Computed values

Compound, Space group, System, Theory, Remark, Highest zone-center phonon [cm⁻¹], experiment
cesium tin(IV) iodide (Cs2SnI6), Fm-3m, under biaxial strain of -0.5% in the (110) plane, PBE, without LO-TO splitting, 151, -
sphalerite (zinc sulfide), -, under biaxial strain of -3.6% in the (001) plane, PET-OMat-S (machine-learned potential), without LO-TO splitting, 281, unstrained ZnS (F-43m): highest zone-centre phonon 276.9 cm⁻¹ (inelastic neutron scattering at room temperature)
W2MoO9 (tungsten molybdenum oxide), P-3m1, -, SevenNet-l3i5 (machine-learned potential), without LO-TO splitting, 994, -
aluminum nitride (AlN), F-43m, -, PBE, without LO-TO splitting, 637, "AlN (F-43m): highest zone-centre phonon 646 cm⁻¹ (film, infrared spectroscopic ellipsometry)"
arsenic triselenide (As2Se3), C2/m, -, PET-OMAD-S+D3(BJ) (machine-learned potential), without LO-TO splitting, 238, -
YHF2, P4/mmm, -, PBEsol, without LO-TO splitting, 1359, -
In2GaAlAs4 (indium gallium aluminum arsenide), Pmm2, constrained to the In2GaAlSb4 lattice, PBEsol, without LO-TO splitting, 256, -
CdZn3S2Se2, R3m, -, MACE-MPA-0 (machine-learned potential), without LO-TO splitting, 309, -